In the lab, In2Ge2O7 (C2/m) shows a band gap of 4.43 eV.
Q: What does PBE0 give for pyrochlore In₂Ge₂O₇?
A: The calculated smallest valence-to-conduction band gap at the same k-point is 3.895 eV.

Task: estimate the LDA result for monoclinic Ga2 In1 Se1 Te2 (Cm) ((001) in-plane biaxial strain of +1.5%).
Answer: calculated smallest valence-to-conduction band gap at the same k-point 0.884 eV

Q: What does HSE give for tetragonal Ga1 Ge2 Sb1 (I-42d) (at 1.5 GPa)?
A: The calculated smallest valence-to-conduction band gap at the same k-point is 0.448 eV.

Q: What does HSE give for Al7P3As3Sb (R3m)?
A: The calculated smallest valence-to-conduction band gap at the same k-point is 1.488 eV.

Task: estimate the HSE result for tetragonal Ag1 K2 Na1 O2 (I4/mmm).
Answer: calculated smallest valence-to-conduction band gap at the same k-point 2.611 eV and orientationally averaged effective hole mass (harmonic average) 2.151 m₀

Task: estimate the DD-PBE0 result for monoclinic Br1 Cl4 I1 Rb2 Th1 (Cm).
Answer: calculated smallest valence-to-conduction band gap at the same k-point 7.144 eV

Q: What does r2SCAN+SOC give for rhombohedral Hf1 S6 Sn1 Zr1 (R3) (at 2 GPa)?
A: The calculated smallest valence-to-conduction band gap at the same k-point is 1.294 eV.

Q: What does evGW0@PBEsol give for monoclinic Bi1 Na2 O4 Y1 (P2/m) (at 7.5 GPa)?
A: The calculated smallest valence-to-conduction band gap at the same k-point is 3.816 eV.

Q: What does LDA give for monoclinic Ag1 Al1 Cd1 Se3 (Cm) (remark: doubtful: the gap is so narrow that the bands may be crossed or inverted)?
A: The calculated smallest valence-to-conduction band gap at the same k-point is 0.169 eV.

Task: estimate the HSE result for Ba2AgAs (Fm-3m).
Answer: calculated smallest valence-to-conduction band gap at the same k-point 0.865 eV and orientationally averaged effective hole mass (harmonic average) 0.257 m₀

Q: What does LDA give for rhombohedral Ag1 F6 Sb1 (R-3) (at 3 GPa)?
A: The calculated smallest valence-to-conduction band gap at the same k-point is 1.311 eV.

Task: estimate the r2SCAN+SOC result for KYIn2I5Cl (P1).
Answer: calculated smallest valence-to-conduction band gap at the same k-point 2.970 eV

Measurements on unstrained CdSe (P63mc) find a band gap of 1.74 eV (300 K).
Task: estimate the HSE result for wurtzite CdSe (P6₃mc) (sheared by +3.38% between the [1-100] and [0001] axes).
Answer: calculated smallest valence-to-conduction band gap at the same k-point 1.531 eV

Q: What does B3LYP give for monoclinic In1 O8 Sc3 Sr2 (Cm) ((100) in-plane biaxial strain of +2.25%)?
A: The calculated smallest valence-to-conduction band gap at the same k-point is 5.075 eV, the E_strained − E_unstrained is 10.77 meV atom⁻¹ and the mean in-plane stress σ∥ (positive = tensile) is 5.678 GPa.

Measurements on Al1 N1 (F-43m) find a smallest direct gap of 5.93 eV (film, spectroscopic ellipsometry).
Q: What does HSE give for hexagonal Al1 N1 (P6₃/mmc)?
A: The calculated smallest valence-to-conduction band gap at the same k-point is 6.707 eV.

Q: What does DD-RSH-CAM give for orthorhombic Al2 Ga1 N4 Sc1 (Pmm2)?
A: The calculated smallest valence-to-conduction band gap at the same k-point is 4.544 eV.

Task: estimate the r2SCAN+D4 result for MgGa2SiN4 (I-42m).
Answer: calculated smallest valence-to-conduction band gap at the same k-point 3.534 eV

Q: What does HSE give for Hg3CdS4 (P-43m)?
A: The calculated smallest valence-to-conduction band gap at the same k-point is 0.811 eV.

Task: estimate the HISS+SOC result for monoclinic Ca1 Cd2 Cs2 S4 (C2/m) (under uniaxial strain of +2.4% in the [100] direction).
Answer: calculated smallest valence-to-conduction band gap at the same k-point 3.461 eV

Q: What does HSE give for tetragonal Hf1 O8 Ti1 Zr2 (I-42m) ((001) in-plane biaxial strain of +2%, no out-of-plane cell relaxation)?
A: The calculated smallest valence-to-conduction band gap at the same k-point is 5.208 eV, the E_strained − E_unstrained is 15.58 meV atom⁻¹ and the mean in-plane stress σ∥ (positive = tensile) is 10.96 GPa.

When unstrained Ru2Ge3 (tetragonal high-temperature phase, P-4c2) is measured, the band gap is 0.34 eV (high-temperature phase, gap derived from resistivity, resistivity vs temperature).
Q: What does N12-SX give for tetragonal Ru₂Ge₃ ((001) in-plane biaxial strain of +1.5%)?
A: The calculated smallest valence-to-conduction band gap at the same k-point is 0.875 eV.

Q: What does HSE give for tetragonal Li5 O1 P1 (P4/mmm)?
A: The calculated smallest valence-to-conduction band gap at the same k-point is 2.142 eV and the orientationally averaged effective hole mass (harmonic average) is 0.376 m₀.

Q: What does r2SCAN+D4 give for two-layer pseudowollastonite (CaSiO₃) ((001) in-plane biaxial strain of -1%)?
A: The calculated smallest valence-to-conduction band gap at the same k-point is 5.505 eV.

Q: What does HSE give for Ca2TeH2 (I4/mmm)?
A: The calculated smallest valence-to-conduction band gap at the same k-point is 2.590 eV.

Task: estimate the HSE result for NaPH2 (Imm2).
Answer: calculated smallest valence-to-conduction band gap at the same k-point 3.030 eV

Experimentally, Al0.6Ga0.4N (alloy, wurtzite, P63mc) has a band gap of 4.72 eV (film, 295 K, optical transmission).
Q: What does DD-r2SCANH give for tetragonal Al3 Ga2 N5 (I4/mmm)?
A: The calculated smallest valence-to-conduction band gap at the same k-point is 4.769 eV.

Q: What does HSE give for orthorhombic Ge (Pbam)?
A: The calculated smallest valence-to-conduction band gap at the same k-point is 0.947 eV.

Task: estimate the optPBE-vdW result for rhombohedral F3 La3 S1 Se2 (R32).
Answer: calculated smallest valence-to-conduction band gap at the same k-point 1.537 eV

Experimentally, Mg1 O4 Zn3 (alloy, P63mc) has a band gap of 3.83 eV (film, optical absorption).
Task: estimate the HSE result for tetragonal Mg1 O4 Zn3 (P-4m2) ((001) in-plane biaxial strain of +1%).
Answer: calculated smallest valence-to-conduction band gap at the same k-point 2.930 eV

In the lab, ZnSnO3 (R-3) shows an optical gap of 3.7 eV (at an unstated temperature, by optical absorption).
Task: estimate the HSE result for ilmenite ZnSnO₃.
Answer: calculated smallest valence-to-conduction band gap at the same k-point 3.498 eV

Q: What does HSE give for tetragonal As4 Be2 Si1 Sn1 (I-4) ((110) in-plane biaxial strain of +1.6%)?
A: The calculated smallest valence-to-conduction band gap at the same k-point is 1.558 eV, the E_strained − E_unstrained is 5.612 meV atom⁻¹ and the mean in-plane stress σ∥ (positive = tensile) is 2.688 GPa.

In the lab, Ca1 O1 (phase not stated) shows a smallest direct gap of 6.88 eV (2 K, at X).
Q: What does HSE give for hexagonal Ca1 O1 (P6₃/mmc)?
A: The calculated smallest valence-to-conduction band gap at the same k-point is 5.137 eV.